Calculated properties

We ran PET-MAD-S 1.6 (machine-learned potential) on ordered TiSi0.5Ge0.5 (C2/m) (+2.4% biaxial strain in the (001) plane, other dimensions held) (remark: without LO-TO splitting) and found that its top zone-centre optical mode is 340 cm⁻¹.
We ran GW (G0W0 from PBE) on Sn4SSeTe2 (Pm) (+1.6% biaxial strain in the (001) plane) and found that its calculated electronic band gap is 0.88 eV.
When ordered Si0.5Ge2.5N4 (Pm) (+1.5% uniaxial strain along [001]) is calculated with GGA-PBEsol, the first-shell Ge bond distance (max.) is 1.882 Å and the mean lateral strain ε_lat is -0.445 %.
We ran GGA-PBEsol on L12 Al3Lu and found that its cell volume per atom is 17.8 Å³ per atom.
We ran r²SCAN on alpha-MnTe (P63/mmc) (-4.5% uniaxial strain along [0001], other dimensions held) and found that its calculated electronic band gap is 0.49 eV. When unstrained MnTe (hexagonal, P63/mmc) is measured, the optical gap is 1.25 eV (300 K, optical absorption and reflection).
We ran r²SCAN on fcc Co and found that its elastic stiffness c12 is 173.5 GPa, its elastic stiffness c44 is 164.4 GPa, its largest local spin magnetic moment μ_spin is 1.940 μ_B, its Poisson's ratio (Voigt–Reuss–Hill average) is 0.284, its polycrystalline longitudinal sound velocity is 6.232 km/s and its speed of sound (shear waves, polycrystal) is 3.421 km/s. Experimentally, it has a C12 of 160 GPa (298 K), a C44 of 92 GPa (298 K) and a Poisson's ratio of 0.337 (β (fcc), 298 K). Experimentally, Co (P63/mmc) has a longitudinal speed of sound of 5.73 km/s (298 K). Experimentally, Co (cubic close-packed (fcc), nanocrystalline, Fm-3m) has an ordered moment of 1.8 μB (film, 21.6 nm, for Co, 300 K, SQUID magnetometry). Experimentally, Co (hcp, P63/mmc) has a transverse speed of sound of 3037 m/s (polycrystal).
When Ga2AlBAs4 (P3m1) is calculated with GGA-PBEsol, the lattice constant a is 3.833 Å, the c-axis lattice parameter is 12.81 Å, the ρ is 4.857 g cm⁻³, the average nearest-neighbor distance is 2.308 Å, the shortest Ga–neighbor distance in the first coordination shell is 2.392 Å and the first-shell Ga bond distance (max.) is 2.452 Å.
We ran GGA-PBEsol on Hf2ZrSr3O9 (P4/mmm) (-3% biaxial strain in the (001) plane) and found that its cell volume per atom is 13.3 Å³ per atom.